Relaxed structures from a DFT study of interstitial Pd in SnO (P4/nmm)

They can include metastable forms and reference structures, such as a clean host or a free molecule. Learned potentials proposed many of the starting structures, and made any amorphous part.

A periodic cell (O24PdSn24, charge +2), relaxed in r2SCAN+rVV10 with forces of up to 0.27 eV/Å left:
49
Lattice="7.5891 -3.7946 4.7668 3.7946 7.5891 -4.7668 -3.7946 7.5891 4.7668" pbc="T T T"
Sn 2.845 2.873 -1.297
Sn 2.897 6.634 -1.126
Sn 2.881 10.436 -1.114
Sn 6.601 6.593 -0.84
O 0.886 2.851 -0.181
O 4.773 2.825 -0.138
O 8.545 2.841 0.009
O 2.861 4.673 -0.034
O 0.968 6.602 -0.027
O 2.88 8.529 0.008
O 0.977 10.44 0.019
O 6.659 4.714 0.096
O 8.518 6.656 0.135
O 4.719 6.588 0.181
O 4.702 10.491 0.166
O 6.628 8.552 0.377
Sn 4.871 0.943 0.872
Sn 0.83 0.981 0.871
Sn 0.961 4.696 1.098
Sn 0.975 8.516 1.147
Sn 0.953 12.38 1.128
Sn 4.685 4.618 1.198
Sn 8.577 4.698 1.215
Sn 4.672 8.539 1.309
Pd 2.843 0.948 2.338
Sn 6.507 -0.876 3.549
Sn -0.967 6.614 3.489
Sn 2.908 6.566 3.532
Sn 6.58 10.393 3.546
Sn 2.905 10.49 3.544
Sn 6.621 2.831 3.625
Sn 6.687 6.617 3.609
Sn 2.813 2.9 3.92
O -0.947 8.541 4.461
O -2.896 6.673 4.643
O 0.956 6.651 4.621
O 2.913 8.518 4.625
O 6.575 -2.825 4.656
O -0.955 4.808 4.741
O 4.773 6.61 4.741
O 6.653 8.533 4.734
O 6.611 0.948 4.764
O 6.677 4.722 4.767
O 4.74 2.869 4.879
O 2.854 4.771 4.865
Sn 4.767 8.517 5.885
Sn 4.804 0.965 6.046
Sn 4.81 4.792 5.965
Sn 0.879 4.866 5.958
